Simulation summary

Calculations on AgPd2Mg in Fm-3m, #225 with PET-OMat-S (machine-learned potential) (remark: without LO-TO splitting) yield a highest optical phonon frequency at Γ of 236 1/cm.
With r²SCAN, we obtain for TaB2F8 in C2/m (remark: doubtful: a missing or small moment may come from starting with too little spin, or none) a density of states within about 0.4 eV of the Fermi energy of 0.425 states/eV per atom.
Calculations on NbCaB4 in P6/mmm, #191 with HSE yield an elastic constant C33 of 379.6 GPa, an elastic constant C44 of 171.1 GPa, a Poisson's ratio from the Hill-averaged bulk and shear moduli of 0.126, a longitudinal sound speed in the polycrystalline material of 9.846 km s⁻¹, a transverse wave speed c_T in a polycrystalline solid of 6.440 km s⁻¹ and an elastic Debye temperature θ_D of 963.9 K.
Calculations on Ag2PdSc3 in P4/mmm, #123 with HSE (remark: doubtful: it includes the strain energy of another functional's geometry) yield a ΔH_f of -0.54 eV/atom.
With GGA-PBEsol, we obtain for Ni6TiP4 in P-6m2, #187 a density of states within about 0.4 eV of the Fermi energy of 0.650 states/eV per atom, a polycrystalline shear modulus in the Voigt-Reuss-Hill approximation of 48.68 GPa, a Young's modulus (Voigt–Reuss–Hill average) of 135.6 GPa, an elastic constant C11 of 274.8 GPa, an elastic constant C12 of 186.9 GPa and an elastic constant C13 of 175.4 GPa.
Calculations on In2HgCaF10 in P-1, #2 with SevenNet-0 (machine-learned potential) yield a bulk modulus B of 22 GPa.
Calculations on Sc4ZnAs4S in R3m, #160 with r²SCAN yield a volume per atom of 26.7 Å³ per atom.
Calculations on ZnCdMgSe3 in P63mc, #186 with r²SCAN yield a ΔH_f of -1.00 eV/atom.
Calculations on Na2Mg2AsBi in P4mm, #99 with GGA-PBEsol (remark: doubtful) yield a lowest zone-center optical phonon frequency (negative if imaginary) of 62.59 1/cm.
Calculations on ordered Cd0.8Zn0.2S in I-4m2, #119 with SevenNet-0 (machine-learned potential) yield a volume per atom of 25.0 Å³ per atom.
Calculations on Zr6C in P-31m with r²SCAN yield a density of states within about 0.4 eV of the Fermi energy of 0.897 states/eV per atom and a highest zone-center phonon frequency of the computed cell of 537.5 1/cm.
With LMBJ, we obtain for MgGeO3 in P21/m (+3.6% biaxial strain in the (001) plane, other dimensions held) a calculated E_g (direct) of 5.708 eV. Measurements on unstrained MgGeO3 (Pbca) find an optical gap of 5.68 eV (polycrystal, 295 K, diffuse reflectance).
With PET-MAD-S 1.6 (machine-learned potential), we obtain for Ca2AsCl in P4/mmm a lowest zone-center optical phonon frequency (negative if imaginary) of 89.97 1/cm.
Calculations on TiLi2Cl6 in R-3, #148 (cell parameters taken from Li2HfCl6) with SevenNet-l3i5+D3(BJ) (machine-learned potential) yield a lowest zone-center optical phonon frequency (negative if imaginary) of 88.02 1/cm.
Calculations on C15 V2Ta in Fd-3m, #227 with HSE yield a ΔH_f of -0.17 eV/atom.
Calculations on rhombohedral AlF3 with DD-r2SCANH yield a calculated energy gap of 14.75 eV. In experiments on AlF3 (R-3c), the band gap is 11.0 eV (approximate value).
With PET-OMAD-S (machine-learned potential), we obtain for Y3Tl3ZrTe8 in R-3m (remark: without LO-TO splitting) a highest optical phonon frequency at Γ of 188 1/cm.
Calculations on HfNbC in R3m (on the lattice of TiNbC) with HISS+SOC yield a calculated energy gap of 0.00 eV.
With r²SCAN, we obtain for CdHgZn2Te4 in Amm2 an a-axis lattice constant of 4.467 Å, a b-axis lattice constant of 8.925 Å, a c-axis lattice parameter of 12.77 Å, a volumetric mass density of 6.226 g/cm^3 and an average nearest-neighbor distance of 2.707 Å.
Calculations on Al3Ba in Pmmm, #47 with LDA+SOC yield a calculated energy gap of 0.00 eV.
With SG4, we obtain for In2GeTe in I-42d, #122 (under biaxial strain of -1.6% in the (001) plane) a lowest zone-center optical phonon frequency (negative if imaginary) of 32.30 1/cm.
Calculations on Li2IrIn in F-43m with SevenNet-l3i5 (machine-learned potential) yield a ΔH_f of -0.29 eV/atom.
With HSE, we obtain for RhRbS2 in P-3m1, #164 a calculated E_g (direct) of 2.496 eV.
With SCAN, we obtain for ZrCaP2O8 in P-3m1, #164 a volume per atom of 13.1 Å³ per atom.
With PET-OMat-S (machine-learned potential), we obtain for Pd6ZrSc in P4/mmm, #123 a lowest zone-center optical phonon frequency (negative if imaginary) of 87.44 1/cm.
With LAK, we obtain for SnInNi2 in P63/mmc, #194 a ΔH_f of -0.03 eV/atom.
With HSE, we obtain for InVF3 in Pm-3m, #221 (under biaxial strain of -1% in the (111) plane) a magnetic moment per atom of 0.00 μB/atom.
With GGA-PBEsol, we obtain for ReCaF6 in R-3m, #166 (cell parameters taken from SrReF6) a magnetic moment per atom of 0.38 μB/atom.
With GGA-PBEsol, we obtain for Ni5Co in P4/mmm, #123 a density of states within about 0.2 eV of the Fermi energy of 1.372 states/eV per atom, a spin polarization ratio near the Fermi energy of -75.61 % and a max. atomic spin moment m_s of 1.711 Bohr magnetons.
Calculations on AgBGeO4 in I-4, #82 with PBEsol+D3(BJ) (remark: doubtful: it includes the strain energy of another functional's geometry) yield a ΔH_f of -1.56 eV/atom.
Calculations on BiPtTe in Pmn21, #31 (+2.4% uniaxial strain parallel to [001]) with MVS yield a density of states within about 0.2 eV of the Fermi energy of 0.539 states/eV per atom.
With rVV10, we obtain for Pb3SnS4 in Amm2 (+1.6% biaxial strain in the (001) plane) a lowest zone-center optical phonon frequency (negative if imaginary) of -64.06 1/cm.